calcite-type barium carbonate by DFT-r2SCAN → volume 17.1 Å³ per atom [experimental value: BaCO3 (Pnma): volume 15.22 Å³/atom (diffraction)]
Mn4Nb2Si5 (space group Ibam, no. 72) by DFT-PBEsol → volume 12.4 Å³ per atom